- O6 Pd1 Sr2 W1 (P2_1/c): r2SCAN+rVV10 volume 13.0 Å³/atom
- MnMoO(PO4) (C2/c): r2SCAN+U volume 12.3 Å³/atom
- Au1 Fe1 Pd2 (P4/mmm): DFT-r2SCAN volume 15.1 Å³/atom
- Si (P6_122): LAK volume 22.0 Å³/atom; vs observed: Si (Fd-3m): volume = 20.02 Å³/atom (diffraction)
- SrGa2Bi2 (P63/mmc): DFT-r2SCAN volume 31.7 Å³/atom
- LaRuGe (P4/nmm): r2SCAN+rVV10 volume 21.8 Å³/atom
- F7 Li1 V2 (C2/c): r2SCAN+rVV10 volume 11.1 Å³/atom
- Fe2 S3 (R-3c): DFT-r2SCAN volume 17.0 Å³/atom
- Mn3 O6 Tl1 (Cm): r2SCAN+U volume 14.6 Å³/atom
- Al2 Cd1 Se4 (R-3m): DFT-r2SCAN volume 25.5 Å³/atom; vs observed: Al2 Cd1 Se4 (I-4): volume = 25.20 Å³/atom (diffraction)
- Cr1 Li1 O5 S1 (C2/c): r2SCAN+U volume 10.8 Å³/atom
- B1 Os1 W2 (Pnma): DFT-PBE volume 13.1 Å³/atom